First-principles data

Crystal & Space group & Method & Cell volume per atom [Å3/atom] & experiment \\
\hline
BeMnO3 & C2/m & r2SCAN+U & 8.4 & - \\
KBrF4 (potassium tetrafluorobromate(III)) & I4/mcm & DFT-PBE & 19.0 & volume 17.63 Å³/atom (diffraction) \\
PdPt2S6 & P-31m & r2SCAN+rVV10 & 18.5 & - \\
KBr2 & I4/mmm & r2SCAN+rVV10 & 35.0 & - \\
CsSbF6 (cesium hexafluoroantimonate) & R-3 & DFT-PBE & 20.6 & volume 18.62 Å³/atom (diffraction) \\
NaMn2SbPo & I4_1md & DFT-r2SCAN & 28.6 & - \\
CaSc2Si2 & I4/mmm & DFT-r2SCAN & 22.7 & - \\
RbCdP & P-6m2 & HSEsol & 29.4 & - \\
Li2CuAsO4 & Pmn2_1 & DFT-r2SCAN & 10.9 & - \\
YRhSn2 & Cmcm & DFT-r2SCAN & 23.4 & - \\
RbSm2NiO5 & Pnma & r2SCAN+U & 14.3 & - \\
NiMnTeO6 & P4_2nm & DFT-r2SCAN & 10.2 & - \\
BaTiO3 (BTO) & P6_3/mmc & r2SCAN+rVV10 & 13.4 & BaTiO3 (R3m): volume 12.84 Å³/atom (diffraction) \\
TlGaTe2 (thallium gallium telluride) & Pnma & DFT-r2SCAN & 33.8 & TlGaTe2 (I4/mcm): volume 30.48 Å³/atom (diffraction) \\
CrUS3 & Pnma & DFT-r2SCAN & 19.8 & volume 19.32 Å³/atom (diffraction) \\
NiAs-type titanium arsenide & - & DFT-r2SCAN & 17.6 & - \\
TaMn2 Laves phase & - & DFT-r2SCAN & 14.2 & volume 13.26 Å³/atom (diffraction) \\
Ca2PaSi6 & R3m & DFT-r2SCAN & 21.4 & - \\
PtAuZn2 & I4/mmm & DFT-PBE & 15.3 & - \\
KO3 (potassium ozonide) & Imm2 & DFT-r2SCAN & 18.5 & KO3 (I4/mcm): volume 16.64 Å³/atom (253 K, diffraction) \\
Cs2AgAs & Cmcm & DFT-PBE & 38.4 & - \\
SiH3F (silyl fluoride) & P2_1/c & revPBE+D3 & 13.1 & - \\
LiRh6Si4 & P-6m2 & DFT-r2SCAN & 14.0 & - \\
Lu2CoGaO6 & P2_1/c & r2SCAN+U & 10.3 & - \\